Simulation summary

monoclinic PbSrTl2I6 (No. 12) by GGA-PBEsol => effective mass of electrons 0.33 m_e
Ti (titanium), thin (001)-oriented layer, roughly 12 Å in thickness, outermost Ti sites occupied by Fe by GGA-PBE => work function 4.11 eV
rhombohedral Bi2Pt2ScLu (No. 160) by GGA-PBE => K_0 95 GPa
rhombohedral V8NbTaHf2 (No. 160) by GGA-PBEsol (remark: doubtful: it includes the strain energy of another functional's geometry) => HfTaV4–HfNbV4 mixing energy (R-3m endmembers as reference) 0.426 meV atom⁻¹
HfZrO4 (Pmmn), (100) surface, 5.3 Å film by BLYP => conduction band minimum below the vacuum level 1.63 eV
cubic BaCl2 (Fm-3m), (111) surface, 8.5 Å film by PBE0@PBE => calculated energy band gap 7.31 eV
hexagonal PtLi2 (11-20) surface (No. 191), 6.3 Å thick film by GGA-PBE => work function 3.75 eV
trigonal GaBP2 (11-20) surface (No. 156), 5.2 Å thick film by HSE06@PBE => conduction band minimum below the vacuum level 5.04 eV
InAl3N3As (P3m1), Sn substituting for In, under +3% of biaxial strain in the (0001) plane (on the ordered crystal's own axes), 1 in 4 by GGA-PBEsol => lattice parameter a 3.481 Å, c lattice constant 11.29 Å, average nearest-neighbor distance at the 4-coordinate dopant site 2.143 Å, volumetric strain based on volume per atom 0.444 %
monoclinic ZnCd4Se4S (No. 8) by GGA-PBEsol => heat of formation -0.59 eV atom⁻¹
trigonal SnHgSe3 (No. 156) by PBE+D3(BJ) => average volume per atom 25.2 Å³/atom
orthorhombic BN (boron nitride) (No. 42), neutral H at an interstitial site (H_{i}), 24-atom simulation cell by rev-vdW-DF2 (remark: doubtful: the moment doesn't fit the electron count, so bands are partly filled on this k-mesh) => calculated maximum gap around the Fermi energy 3.136 eV, calculated energy gap between occupied and unoccupied states 0.000 eV; vs measured: undoped BN (phase not stated): band gap 5.8 eV (298 K)
orthorhombic nickel germanide (100) surface (No. 62), 5.3 Å thick film by DFT-LDA (remark: doubtful) => near-Fermi-level density of states (DOS, window half-width ≈ 0.2 eV) 0.525 states/eV per atom
rhombohedral TiY3O6 (No. 146) by SevenNet-l3i5 (machine-learned potential) => average volume per atom 13.8 Å³/atom
trigonal Cr2CN (No. 164) by GGA-PBE (remark: doubtful) => near-Fermi-level density of states (DOS, window half-width ≈ 0.2 eV) 0.849 states/eV per atom, maximum site-projected spin moment 1.183 μ_B
gamma titanium aluminide (110) surface, 6.0 Å thick film by LDA (VWN) => calculated energy band gap 0.00 eV; vs measured: bulk TiAl (phase not stated): band gap 0 eV (metallic, no gap)
rhombohedral SnMn3N (No. 166), O at the N position (O_{N}), site fraction 1/6 by GGA-PBE => near-Fermi-level density of states (DOS, window half-width ≈ 0.4 eV) 0.670 states/eV per atom, total spin moment m_s of the cell 0.000 μ_B, maximum site-projected spin moment 2.490 μ_B
NiPS3 (C2/m) by r2SCAN+rVV10 => maximum site-projected spin moment 1.356 μ_B; vs measured: ordered moment 1.05 μB (monoclinic layered honeycomb, for Ni, quoted from earlier experiment)
orthorhombic CoVSi (010) surface (No. 62), 5.3 Å thick film by DFT-LDA => work function 4.97 eV
AgGaSeTe (Cc), (010) surface, 8.6 Å film by vdW-DF-cx (remark: doubtful: it includes the strain energy of another functional's geometry) => specific surface energy 0.41 J/m^2
titanium dioxide-II (100) surface (No. 60), 9.1 Å thick film by PBE0 => conduction band minimum below the vacuum level 4.55 eV; vs measured: TiO2 (phase not stated): electron affinity 3.9 eV
monoclinic Al2Ga5As7 (No. 8), neutral vacant As site (Va_{As}) (site 2 of 7), 42-atom supercell, referenced to the pure elements by DFT-LDA (remark: doubtful: it includes the strain energy of another functional's geometry) => formation enthalpy 3.42 eV
orthorhombic Al3ScGa4P8 (No. 42) by SCAN => m_h* (harmonic average over directions) 0.461 m_e
trigonal NbTaC (No. 156) by GGA-PBE (remark: doubtful: it includes the strain energy of another functional's geometry) => heat of formation -0.61 eV atom⁻¹
zinc-blende SiGe by r²SCAN => highest phonon frequency at q = 0 for the cell used in the calculation 417.7 cm-1, mixing enthalpy (reference states: Ge and Si, both in space group Fd-3m) 22.36 meV atom⁻¹
In4Al3GaP4As4 (P1) by GGA-PBEsol => calculated energy band gap 0.93 eV
C40 vanadium disilicide (0001) surface (No. 181), 12.6 Å thick film by GGA-PBEsol => work function 4.19 eV; vs measured: VSi2 (P6222): work function 3.2 eV (298 K)
monoclinic Ge3Si3N8 (No. 9) by PBEsol+D3(BJ) (remark: doubtful: it includes the strain energy of another functional's geometry) => heat of formation -0.72 eV atom⁻¹
monoclinic Ga2In2SSe3 (No. 8) by PBE+rVV10L (remark: doubtful: it includes the strain energy of another functional's geometry) => heat of formation -0.52 eV atom⁻¹
rhombohedral PtCdF6 (No. 148), Bi at the Pt position (Bi_{Pt}), site fraction 1/4 by r²SCAN => total spin moment m_s of the cell 1 μ_B, maximum site-projected spin moment 0.157 μ_B
orthorhombic NiCo3Si8 (No. 47), Fe at the Co position (Fe_{Co}) (site 2 of 2), site fraction 1/6 by DFT-LDA => near-Fermi-level density of states (DOS, window half-width ≈ 0.4 eV) 0.307 states/eV per atom
HfZrGeTiO8 (I-4) by GGA-PBEsol => lattice parameter a 4.902 Å, c lattice constant 10.44 Å